Calculated properties

We ran r2SCAN meta-GGA on an isolated sheet of V2Cl2FBr3 and found that its magnetic moment is 0.50 μ_B/atom.
We ran r2SCAN meta-GGA on a thin film exposing the (100) face of vanadium(IV) oxide (VO2) (~11 Å thick, outermost O replaced by S) and found that its magnetic moment is 0.34 μ_B/atom.
When L21 InMnNi2 (110) (6.3-Å-thick slab) is calculated with DFT (PBEsol), the magnetic moment is 1.07 μ_B/atom.
When B20 manganese silicide (001) (4.5-Å-thick slab) is calculated with PW91, the magnetic moment is 1.11 μ_B/atom.
We ran DFT (PBE) on Au2Mn (001) in No. 139 (17.2-Å-thick slab) and found that its magnetic moment is 1.37 μ_B/atom.
When the (11-20) surface of VSe in P63/mmc (5.5 Å film) is calculated with r²SCAN+rVV10 (remark: not the ground state), the magnetic moment is 0.26 μ_B/atom.
We ran DFT (PBEsol) on L10 NiCo (110) (10.3-Å-thick slab) and found that its magnetic moment is 1.21 μ_B/atom.
When Fe2PdCo3Ni3 in P31m is calculated with DFT-LDA, the magnetic moment is 1.35 μ_B/atom.
When awaruite (FeNi3) is calculated with DFT (PBEsol), the magnetic moment is 1.19 μ_B/atom. In experiments on FeNi3 (Pm-3m), the saturation moment per atom is 1.2 μB (Cu3Au type, ordered, approximate).
We ran SCAN on CrGe2Se2S in Immm and found that its magnetic moment is 0.67 μ_B/atom.
We ran DFT (PBEsol) on CoRh (10-10) in No. 194 (9.0-Å-thick slab) and found that its magnetic moment is 1.15 μ_B/atom.
When CuCo (11-20) in No. 166 (4.9-Å-thick slab) is calculated with DFT (PBEsol), the magnetic moment is 0.85 μ_B/atom.
We ran DFT-LDA on Heusler Ni2MnSb and found that its magnetic moment is 0.99 μ_B/atom. In experiments on it, the saturation moment per atom is 0.805 μB (low-temperature magnetization).
When CrVO2Cl2 in No. 25 is calculated with PBEsol+U, the magnetic moment is 0.83 μ_B/atom.
We ran DFT (PBEsol) on Ni2Pd (010) in No. 71 (7.0-Å-thick slab) and found that its magnetic moment is 0.59 μ_B/atom.
We ran AM05 on dinickel trioxide (Ni2O3) in No. 167 and found that its magnetic moment is 0.00 μ_B/atom.